Computed values

- ellisite (Tl3AsS3) (R3m), on the lattice of Tl3SbS3: PBE0 calculated band gap 2.44 eV
- ordered MgSi0.5Sn0.5 (No. 139): HSE calculated band gap 0.00 eV
- Ag2ScSb (No. 123): r²SCAN density of states within about 0.2 eV of the Fermi level 0.294 states/eV per atom, mean Fermi velocity 5.593 10⁵ m/s, Drude plasma energy (mean over directions) 3.925 eV, Drude plasma energy (in the basal plane) 4.449 eV, Drude plasma energy (along c) 2.577 eV, resistivity times mean free path, ρλ (mean over directions) 22.39 10⁻¹⁶ Ω m²
- AgAlO2 (P63/mmc), +1.12% shear strain between [11-20] and [0001]: DFT-LDA calculated smallest direct gap 2.510 eV
- CdPbSSe (No. 12): r²SCAN density 7.229 g/cm³, mean distance to the nearest neighbour 2.836 Å, lattice constant a 13.66 Å, lattice constant b 4.117 Å, lattice constant c 7.145 Å, β of the conventional cell 100.1 °
- Cu2O (cuprous oxide) (No. 224): SOGGA (remark: without LO-TO splitting) highest zone-center phonon 660 cm⁻¹; vs experiment: highest zone-centre phonon = 605 cm⁻¹ (cuprite, single crystal, infrared reflectance with Kramers-Kronig transformation)
- AgNi4 (No. 12): HSE magnetic moment 0.70 μB per atom
- BaN2 (I4/mmm): r²SCAN volume 18.4 Å³ per atom; vs experiment: BaN2 (C2/c): volume = 18.37 Å³/atom (295 K, diffraction)
- In6TeS5 (No. 8): DFT-LDA hole mass (harmonic mean over directions) 0.206 m_e
- SnPt2Rh (No. 123), under uniaxial strain of -2.4% in the [110] direction: PBEsol+DMFT largest lasting moment of a d shell in the paramagnet 0.123 μB, largest instantaneous moment of a d shell 1.200 μB, mass enhancement of the quasiparticles 1.105
- BaLiCuSi (R3m): r²SCAN phonon-limited resistivity at 300 K 37.9 μΩ cm
- LiRbSe (No. 129): GGA-PBEsol formation energy -1.20 eV per atom
- ordered Sn0.5Ge0.5Te (No. 8): HSE calculated smallest direct gap 0.497 eV
- Ta2SrBa3O9 (No. 164), +2% biaxial strain parallel to (0001), zero out-of-plane strain: GGA-PBEsol calculated smallest direct gap 3.437 eV
- InGa3Sb3As (Pmm2), -0.75% uniaxial strain along [100]: r²SCAN lowest optical phonon at the zone centre (negative if imaginary) 42.95 cm⁻¹
- Al2CO (aluminum monoxycarbide) (No. 122): SevenNet-0 (machine-learned potential) lowest optical phonon at the zone centre (negative if imaginary) 204.5 cm⁻¹